Simulation summary

According to LDA, Br3 Rb2 Tl1 (Immm) has a theoretical smallest valence-to-conduction band gap at the same k-point of 3.529 eV.
According to SevenNet-0 (machine-learned potential), arsenic replacing sulfur in Pt4 S1 Se6 Te1 (P1) (1 in 4) (remark: doubtful: it includes the strain energy of another functional's geometry) has a substitution energy of 0.04 eV.
At the SOGGA11 level, Fe2 Mn1 Ti3 (P4/mmm) shows a DOS near E$_F$ (about ±0.4 eV) of 0.688 states/eV per atom, a spin polarization around the Fermi energy of -10.82 % and a largest on-site spin moment of 0.317 μB.
At the HSE level, an Au3 Co1 Cu2 Sn6(100) slab (C2/m) (13.0 Å film) (remark: doubtful: it includes the strain energy of another functional's geometry) shows a surface formation energy of 0.88 J/m2.
At the r²SCAN level, the (100) surface of Sc2MnRh3 (Cmmm) (8.7 Å film) shows a total magnetic moment per atom of 0.77 μB/atom.
According to r²SCAN, an Au5 In2 Sb2(11$\bar{2}$0) slab (P$\bar{3}$m1) (6.1 Å film) has a theoretical energy gap of 0.00 eV.
At the HSE level, Cd1 Li2 Se1 Si1 Te3 (Cm) shows a Hill shear modulus of 13.88 GPa, a Hill-averaged Young's modulus of 36.22 GPa, an alloy formation enthalpy from the I$\bar{4}$2m parent compounds Li$_2$CdSiSe$_4$ and Li$_2$CdSiTe$_4$ of 5.699 meV atom⁻¹, a ν$_{VRH}$ of 0.305, a v$_L$ (polycrystal) of 3.330 km s⁻¹ and a transverse wave speed c$_T$ in a polycrystalline solid of 1.764 km s⁻¹.
At the PBEsol+DMFT level, F6 Fe1 Nb1 (Fm$\bar{3}$m) shows a largest lasting magnetic moment of any d shell in the paramagnetic regime of 3.907 μB and a highest instantaneous on-site magnetic moment of the d electrons of 3.920 μB.
At the LDA level, a neutral magnesium vacancy in Mg6 O8 Si1 (Fm$\bar{3}$m) (60-atom cell) shows a cell spin magnetic moment of 1.995 μB and a largest on-site spin moment of 0.188 μB.
Measurements on Br2 Mn1 (P-3m1) find a band gap of 4.4 eV (film, 1 layer, 1.7 K, scanning tunnelling spectroscopy). At the HSE level, a neutral manganese vacancy in Br2 Mn1 (P6$_3$mc) (24-atom cell) shows a theoretical width of the largest electronic gap close to E$_F$ of 2.790 eV, a theoretical HOMO-LUMO energy gap ΔE$_{HL}$ of 0.000 eV, a cell spin magnetic moment of 33 μB and a largest on-site spin moment of 4.566 μB.
At the r²SCAN level, Ge1 Pd1 S1 (Pca2$_1$) shows an a-axis length of 5.907 angstrom, a b of 5.969 angstrom, a c of 5.873 angstrom, a theoretical density of 6.772 g/cm3, a mean NN distance of 2.359 angstrom and a mean interatomic distance between sulfur and its 4 nearest neighbouring atoms of 2.438 angstrom.
According to r²SCAN, a Hf1 O4 W1(100) slab (P4/nmm) (5.3 Å film) (remark: doubtful: the cells may differ in a second way, such as a distortion that only some of them made, so their differences needn't come from the stated change) has a DOS near E$_F$ (about ±0.2 eV) of 0.531 states/eV per atom.
According to OFR2, Cr1 Cu6 O8 (Fm$\bar{3}$m) has a DOS near E$_F$ (about ±0.4 eV) of 0.378 states/eV per atom, a spin polarization around the Fermi energy of -1.72 % and a largest on-site spin moment of 2.286 μB.
According to GGA-PBEsol, Hf2Zr2CN (Cmmm) has a wavenumber of the lowest-lying optical phonon at the Brillouin zone centre (negative if imaginary) of 50.96 1/cm.
According to GGA-PBEsol, a neutral scandium vacancy (site 2 of 2) in In3 N5 Sc2 (R3m) (30-atom cell) has a cell spin magnetic moment of 3 μB and a largest on-site spin moment of 0.642 μB.
According to HSE, Cd1 Hg6 S6 Se1 (Imm2) has a mean atomic volume of 26.4 Å³ per atom.
According to HSE, the (110) surface of Na5Cl4Br (C2/m) (7.6 Å film) has an E$_{vac}$ − E$_{CBM}$ of 1.79 eV.
At the HSE level, a (100) film of BaInP (about 8 Å thick (on the ordered crystal's own axes), with Ca for the outermost Ba) shows a DOS near E$_F$ (about ±0.2 eV) of 0.206 states/eV per atom.
At the MACE-MPA-0 (machine-learned potential) level, the (100) surface of In3P2As (Pmn21) (6.3 Å film) shows a surface formation energy of 0.54 J/m2.
According to r²SCAN, the (100) surface of Ti6RhCu (I4/mmm) (10.6 Å film) has a DOS near E$_F$ (about ±0.2 eV) of 1.140 states/eV per atom.
At the SCAN+rVV10 level, a Mg2 Ti1 Zr1(110) slab (P4mm) (4.2 Å film) shows a theoretical energy gap of 0.00 eV.
At the GGA-PBEsol level, zinc replacing gallium in Ag1 Ga2 Li1 S4 (I$\bar{4}$2m) (1 in 8) (remark: doubtful) shows a cell spin magnetic moment of 0.952 μB.
At the HSEsol level, the (10-10) surface of Fe2Mo (P63/mmc) (4.0 Å film) shows a theoretical energy gap of 0.00 eV.
At the GGA-PBEsol level, a neutral Te vacancy in NaAu3HfTe4 (P-43m) (36-atom cell, from the pure elements) (remark: doubtful: two programs disagree under PBEsol) shows an energy of formation of 2.31 eV.